With MACE-MPA-0+D3(BJ) (machine-learned potential), we obtain for KTlO (#166) a softest optical mode frequency at q = 0 (negative if unstable) of 25.50 cm^-1. Calculations on CsLiSeO4 (#216) with r2SCAN meta-GGA yield an electron band mass of 0.63 m₀. With SOGGA, we obtain for InNiBi (F-43m) a calculated E_gap of 0.00 eV. With SevenNet-l3i5 (machine-learned potential), we obtain for B4N2PAs (#160) (remark: doubtful: it relaxed to a cell whose proportions differ from the given one's by over 8%) a formation enthalpy of -0.15 eV atom⁻¹. With HSE06 hybrid DFT, we obtain for ScGe2SbSeS4 (#8) a volume of 24.2 Å^3/atom. Calculations on BaAgAuSe2 (#67) with HSE06 hybrid DFT yield a volume of 25.9 Å^3/atom. Calculations on SrPbF4 (R-3m) with DFT (PBEsol) yield a volume of 16.5 Å^3/atom. Calculations on LaCu3 (#166) with GAM yield a volume of 20.1 Å^3/atom. With HSE06 hybrid DFT, we obtain for MgCd2Se3 (#36) (biaxial ε_∥ = -1%, (001) plane) a calculated minimum direct band gap of 2.216 eV, an elastic strain energy of 1.488 meV per atom and a direction-averaged in-plane stress σ_ip (positive for tension) of -0.854 GPa. With PBEsol+DMFT, we obtain for Zr3NiO (#63) (biaxial ε_∥ = +2%, (001) plane) a maximum dynamically screened moment of a d shell in the paramagnetic state of 0.051 Bohr magnetons, a largest equal-time local magnetic moment of any d shell of 1.061 Bohr magnetons and a quasiparticle mass enhancement of 1.060. Calculations on LaSeCl (#216) with DFT (PBEsol) yield a real refractive index (193 nm) of 1.984, a k (193 nm) of 1.625, a directionally averaged long-wavelength refractive index of 2.421 and an extraordinary minus ordinary refractive index of 0.000. Calculations on Ni2PtAg3Bi6 (#148) (biaxial ε_∥ = +0.5%, (0001) plane) with r2SCAN+SOC yield an electronic density of states near the Fermi level (within about 0.4 eV) of 0.386 states/eV per atom, an elastic strain energy of 0.408 meV per atom and a direction-averaged in-plane stress σ_ip (positive for tension) of 0.536 GPa. With WC, we obtain for KSrAs (#216) a hole eff. mass (directional harmonic avg.) of 1.245 m₀. With MACE-MPA-0 (machine-learned potential), we obtain for K3NbO4 (#44) a formation enthalpy of -2.20 eV atom⁻¹. Calculations on A15 Zr3Sn with HSE06 hybrid DFT yield a volume of 22.3 Å^3/atom. Experiment gives it a volume of 22.31 Å³/atom (diffraction). With r2SCAN+D3(BJ)-ATM, we obtain for Na4Be4As3P (#107) a hole eff. mass (directional harmonic avg.) of 0.328 m₀, a highest zone-center phonon frequency of the computed cell of 566.3 cm^-1 and a mixing enthalpy with respect to P4/nmm NaBeP and P4/nmm NaBeAs of 1.591 meV per atom. With DFT (PBEsol), we obtain for CaYIr2Rh2 (Imm2) a formation enthalpy of -0.60 eV atom⁻¹. Calculations on Ba3Mg3Sb2AsH3 (#146) with LDA+SOC yield a hole eff. mass (directional harmonic avg.) of 0.464 m₀. Calculations on Mg3Ti2 (#166) with DFT (PBEsol) yield a volume of 19.7 Å^3/atom. With SOGGA11, we obtain for NiGaP (#216) a stiffness matrix element C44 of 24.84 GPa, a Poisson's ratio from the Hill-averaged bulk and shear moduli of 0.422, an isotropic aggregate V_P of 4.762 km s⁻¹, a polycrystalline transverse sound velocity of 1.753 km s⁻¹ and a Debye temperature Θ_D from the average sound velocity of 240.3 K. With r2SCAN+rVV10, we obtain for Ta2MoSe4Te2 (#156) (uniaxial strain ε = -3.6% along [11-20]) (remark: without LO-TO splitting) a top zone-centre optical mode of 290 cm^-1. Calculations on Pd2AuAgSn (#156) with r2SCAN-L yield a volume of 19.4 Å^3/atom. With rVV10, we obtain for TiPt2S3Se3 (#156) (biaxial ε_∥ = -4.5%, (0001) plane) a volume of 20.6 Å^3/atom. With BLYP, we obtain for MgY2ScN (#123) a volume of 22.2 Å^3/atom. With HSE06 hybrid DFT, we obtain for Sb3Al2N5 (#119) a formation enthalpy of 0.01 eV atom⁻¹. With PET-OMAD-S (machine-learned potential), we obtain for Ag3PO4 (P-3m1) (+1% uniaxial strain along [11-20]) a volume of 13.5 Å^3/atom. Experiment gives unstrained Ag3PO4 (P-43n) a volume of 13.68 Å³/atom (diffraction). With DFT (PBEsol), we obtain for NbMn4In (#216) a K_0 of 220 GPa. Calculations on LaPdMnGe2 (#119) with r2SCAN meta-GGA yield a formation enthalpy of -0.81 eV atom⁻¹. Calculations on Fr2Cs3HBr4 (#8) with PET-MAD-S 1.6 (machine-learned potential) yield a highest zone-center phonon frequency of the computed cell of 399.6 cm^-1. With MACE-MPA-0 (machine-learned potential), we obtain for Cr2GaC (#160) a K_0 of 176 GPa. Measurements on Cr2GaC (MAX 211) find a bulk modulus of 188 GPa (anvil cell compression). With mTASK, we obtain for B6P2AsSb3 (#156) a hole eff. mass (directional harmonic avg.) of 0.224 m₀. Calculations on HfV5 (#164) (using the NbV5 cell parameters) with r2SCAN+SOC yield an electronic density of states near the Fermi level (within about 0.2 eV) of 1.512 states/eV per atom.